DFT results

When the (10-10) facet of trigonal Ga2InN3 in No. 164 (8.0 Å film) is calculated with LDA (remark: doubtful: it includes the strain energy of another functional's geometry), the surface energy is 2.42 J/m2.

When a 2D sheet of orthorhombic MoSSe in No. 62 (4 layers) is calculated with HSE06@PBE, the computed band gap is 1.49 eV. Experiment gives MoSSe (Janus 1H monolayer, P3m1) an optical gap of 1.75 eV (monolayer, 77 K, photoluminescence).

We ran r2SCAN+SOC on neutral Hf_Ge in monoclinic HfTiGeSi3 in No. 5 (36-atom cell) and found that its density of states within about 0.4 eV of the Fermi level is 0.361 states/eV per atom.

When neutral Se_i in trigonal MgZn2S2Se in No. 156 (24-atom cell, from the pure elements) is calculated with PBE (remark: doubtful: it includes the strain energy of another functional's geometry), the defect formation energy is 2.62 eV.

When neutral Br_Cl in tetragonal Sr2H2ClBr in No. 99 (24-atom cell, from the pure elements) is calculated with PET-OMat-S (machine-learned potential), the defect formation energy is 0.58 eV.

When the (100) facet of orthorhombic TiSe in No. 62 (6.4 Å film) is calculated with PBEsol, the surface energy is 1.37 J/m2.

We ran LDA on the (110) surface of stishovite (SiO2) in P42/mnm (6.0 Å film) and found that its computed smallest direct gap is 4.034 eV. Experiment gives bulk SiO2 (P42/mnm) an optical gap of 8.75 eV (single crystal, 290 K, optical absorption threshold).

We ran PBEsol on the (0001) facet of rhombohedral InGaO3 in No. 148 (9.4 Å film) and found that its mean distance to the nearest neighbour is 1.986 Å, its distance between the film's outermost nuclei is 7.196 Å and its shortest distance between two atoms is 1.907 Å.